First-principles data

Compound & Symmetry & System & Functional & Remark & Result & measured \\
\hline
Cd2ZnHgS2Se2 & P3m1 & 3 + 3 superlattice & Stillinger-Weber (force field) & - & mean atomic volume 25.1 Å³/atom & - \\
BiSbSe2Te & - & sheet, two layers, turned 180°, Se over Te & HSEsol & - & theoretical band gap 0.98 eV & - \\
Li2TeO3 & Cc & - & LDA & - & mean atomic volume 11.7 Å³/atom & Li2TeO3 (C2/m): volume 27.53 Å³/atom (diffraction) \\
CdBr2 & - & sheet, two layers, parallel, Br over a deeper Br & PBE+D3(BJ) & - & bilayer binding energy 0.195 J/m² & - \\
cubic TiPtSi & F$\bar{4}$3m & - & GW (G₀W₀@PBE) & - & theoretical band gap 1.34 eV & - \\
InGaS$_{2}$ & - & 2D sheet & rev-vdW-DF2 & - & E$_{f}$ -0.59 eV atom⁻¹ & - \\
orthorhombic FeNiB$_{2}$ & Pmn2$_{1}$ & - & PBE & - & calculated density 7.140 g/cm^3; mean distance to the closest neighbouring atom 1.967 angstrom; a 3.072 angstrom; unit cell dimension b 5.200 angstrom; cell length c 3.964 angstrom; avg. distance from Ni to its 7 NNs 2.167 angstrom & - \\
Al2AsP & Pmmm & 3 + 3 superlattice & GFN1-xTB (tight binding) & - & mean atomic volume 16.8 Å³/atom & - \\
rhombohedral LiBiTiSnO$_{6}$ & R3 & SL with (m, n) = (2, 2) & HSE03 & - & theoretical band gap 3.24 eV & - \\
tetragonal Zr$_{2}$NiPtGe$_{2}$ & P$\bar{4}$m2 & SL with (m, n) = (4, 4) & PBE & doubtful: it includes the strain energy of another functional's geometry & E$_{f}$ -0.84 eV atom⁻¹ & - \\
BiSbTe$_{3}$ & - & 2D sheet, 180°-twisted bilayer, Te-on-Sb stacking & PBE+D3(BJ) & - & a 4.297 angstrom; mean distance to the closest neighbouring atom 3.054 angstrom; vertical height h between the lowest and highest atoms 17.77 angstrom; interlayer separation d (center to center) 10.28 angstrom & - \\
tetragonal NiPtFe$_{2}$ & P4/mmm & SL with (m, n) = (1, 1) & LDA (VWN) & - & N(E) within ~0.4 eV of E$_{F}$ 0.905 states/eV per atom; spin polarisation in the vicinity of the Fermi level -47.17 %; largest atomic spin magnetic moment 2.733 Bohr magnetons & - \\
BiInSeTe2 & - & sheet, two layers, turned 180°, Te over Se & SCAN & doubtful & electron affinity (EA) 5.27 eV & - \\
orthorhombic Au$_{2}$CuIn & Pmmm & - & MS2 & - & N(E) within ~0.4 eV of E$_{F}$ 0.289 states/eV per atom & - \\
tetragonal Ga$_{4}$AsPSb$_{2}$ & P$\bar{4}$m2 & SL with (m, n) = (1, 1) & PBE+D3(BJ) & - & mean atomic volume 25.4 Å³/atom & - \\
rhombohedral BiFeO$_{3}$ & R3c & - & LDA & not the ground state & N(E) within ~0.4 eV of E$_{F}$ 0.563 states/eV per atom; spin polarisation in the vicinity of the Fermi level -54.33 %; largest atomic spin magnetic moment 3.095 Bohr magnetons & ordered moment 4.11 μB (rhombohedrally distorted perovskite, single crystal, for Fe) \\